DFT-r2SCAN gives cubic Mg3CuO4 [Pm-3m, cubic] a volume of 9.2 Å³/atom.

DFT-PBE predicts that rhombohedral ZrMoN2 [R-3m, rhombohedral] has a volume of 11.2 Å³/atom.

DFT-r2SCAN gives hexagonal BeSc2P2S [P-6m2, hexagonal] a volume of 21.3 Å³/atom.

DFT (LDA) predicts that trigonal Ag2CuSn [P3m1, trigonal] has a volume of 17.1 Å³/atom.

MACE-MPA-0 (machine-learned potential) gives trigonal LiBSe2 [P3m1, trigonal] (+1.5% biaxial strain in the (0001) plane) a volume of 19.2 Å³/atom.

MACE-MPA-0+D3(BJ) (machine-learned potential) predicts that monoclinic HfO2 [P21/c] has a volume of 11.6 Å³/atom. When it is measured, the volume is 11.53 Å³/atom (diffraction).

Tersoff (force field) gives 33R-SiC [R3m] (+1% uniaxial strain along [1-100]) a volume of 10.4 Å³/atom. Experimentally, unstrained SiC (P3m1) has a volume of 10.33 Å³/atom (diffraction).

DFT-PBEsol gives monoclinic ZrSi2O6 [C2, monoclinic] (+2.4% uniaxial strain along [010]) a volume of 16.0 Å³/atom.

PET-OMat-S (machine-learned potential) gives triclinic CuMnO2 [P-1, triclinic] a volume of 12.1 Å³/atom. When CuMnO2 (C2/m) is measured, the volume is 11.38 Å³/atom (diffraction).

DFT-PBE predicts that Li2TaNbO6 [R-3] (+2% biaxial strain in the (0001) plane) has a volume of 11.1 Å³/atom.

DFT-r2SCAN gives monoclinic Pd2Ni3 [C2/m, monoclinic] (spins alternating (010) planes) a volume of 12.6 Å³/atom.

DFT-PBEsol gives rhombohedral Cr2AlNbS6 [R3, rhombohedral] a volume of 17.0 Å³/atom.